Calculated properties

Experiment gives CaMgSi2O6 (C2/c) a = 9.743, b = 8.923, c = 5.251 Å (on the paper's own axes). Within r2SCANh, diopside (CaMgSi2O6) (#15) is found to have a unit-cell edge length a of 9.739 Å, a unit-cell edge length b of 8.887 Å, a lattice parameter c of 5.247 Å and a β angle of 105.95 deg. In the lab, EuTiO3 (Pm-3m) shows a = 3.905 Å (cubic perovskite). Within PBEsol, cubic EuTiO3 is found to have a unit-cell edge length a of 3.877 Å.